| crystal | symmetry | system | method | remark | highest phonon wavenumber at q = 0 (without LO–TO splitting) [cm⁻¹] | experiment |
|---|---|---|---|---|---|---|
| Tl2BaCd2O4 | C2/m | - | PBEsol | without LO-TO splitting | 491 | - |
| orthorhombic Al4NAs3 | Amm2 | +1% (010) biaxial strain | HSE06 | without LO-TO splitting | 561 | - |
| monoclinic CsNaK2I4 | P2/m | - | HISS | without LO-TO splitting | 126 | - |
| InAlCl6 | C2 | - | PET-MAD-S 1.6+D3(BJ) (machine-learned potential) | without LO-TO splitting | 374 | - |
| rhombohedral TiSi5C6 | R3 | - | r²SCAN | without LO-TO splitting | 837 | - |
| In2CdF4 | I4/mmm | - | LDA | without LO-TO splitting | 367 | - |
| hexagonal WAl | P-6m2 | - | PBEsol | without LO-TO splitting | 376 | - |
| orthorhombic In3AlAs2Sb2 | Cmm2 | - | BEEF-vdW | without LO-TO splitting | 290 | - |
| C15 TaV2 | Fd-3m | -2% uniaxial strain along [110] | r²SCAN | without LO-TO splitting | 361 | - |
| monoclinic Cu5In | C2/m | -1.5% (001) biaxial strain | PET-OMat-S (machine-learned potential) | without LO-TO splitting | 228 | - |
| wurtzite InP | P63mc | -1.6% uniaxial strain along [11-20] | PBEsol | without LO-TO splitting | 329 | InP (F-43m): highest zone-centre phonon = 304 cm⁻¹ (at room temperature, by Raman scattering, on a single crystal) |
| B2 LaAg | - | - | HSE06 | without LO-TO splitting | 97 | - |
| rhombohedral Mg2Pd3As | R-3m | - | PBEsol | without LO-TO splitting | 310 | - |
| monoclinic Cu2CdSnS2Se2 | C2 | +1.5% equibiaxial strain in (001), other strain components zero | PET-OMAD-S (machine-learned potential) | without LO-TO splitting | 299 | - |
| orthorhombic BaAgAl2Si | Imm2 | - | PBEsol | without LO-TO splitting | 330 | - |
| tetragonal ZrZnAl2 | P4/mmm | at p = 1.5 GPa | HSE06 | without LO-TO splitting | 334 | - |
| cubic ZrTaNb2 | Fm-3m | - | MACE-MPA-0 (machine-learned potential) | without LO-TO splitting | 151 | - |
| trigonal Sr2CoZnO2Se2 | P3m1 | - | HSE06 | not the ground state; without LO-TO splitting | 629 | - |
| rhombohedral CaZn3S2Se2 | R3m | - | HSE06 | without LO-TO splitting | 335 | - |
| tetragonal LaBiO4 | I4_1/a | - | SevenNet-l3i5 (machine-learned potential) | without LO-TO splitting | 603 | - |
| tetragonal K2Cd2F4BrCl | I4mm | - | r²SCAN | without LO-TO splitting | 438 | - |
| cubic TiMnCoSn | F-43m | - | HSE06 | without LO-TO splitting | 290 | - |
| Zn4Si | I-42m | - | HSE06 | without LO-TO splitting | 313 | - |
| Y2Se3 | C2/m | -3% biaxial strain in the (001) plane | r²SCAN | without LO-TO splitting | 236 | - |